Computed values

According to HSE, trigonal Lu2LaNO2 (space group P-3m1) has a calculated band gap of 0.00 eV. When unstrained Si3N4 (c (cubic), Fd-3m) is measured, the band gap is 4.8 eV. At the GFN1-xTB (tight binding) level, gamma-silicon nitride (+1.5% axial strain in the [111] direction) shows a calculated band gap of 4.36 eV. According to LDA, tetragonal InAsO4 (indium(III) arsenate) (space group I-4) has a calculated band gap of 2.82 eV. Measurements on unstrained Cu3AsS4 (I-42m) find a band gap of 1.2 eV. At the HSE level, luzonite Cu3AsS4 (+1% axial strain in the [100] direction) (remark: doubtful) shows a calculated band gap of 1.17 eV. At the HISS level, triclinic InPS3Se (space group P1) (+1.5% axial strain in the [001] direction) shows a calculated band gap of 3.60 eV. According to GW (G0W0@r2SCAN), Pb2CdO2I2 (space group C2/m) has a calculated band gap of 3.00 eV. Experiment gives LuVO4 (I41/amd) a band gap of 3.79 eV (normal-incidence reflectance maximum). At the HSE level, orthorhombic LuVO4 (lutetium orthovanadate) (space group Cmcm) shows a calculated band gap of 4.86 eV. According to HSE, Cd2SiGePAs3 (space group P1) (on the lattice of Zn2SiGePAs3) has a calculated band gap of 1.87 eV.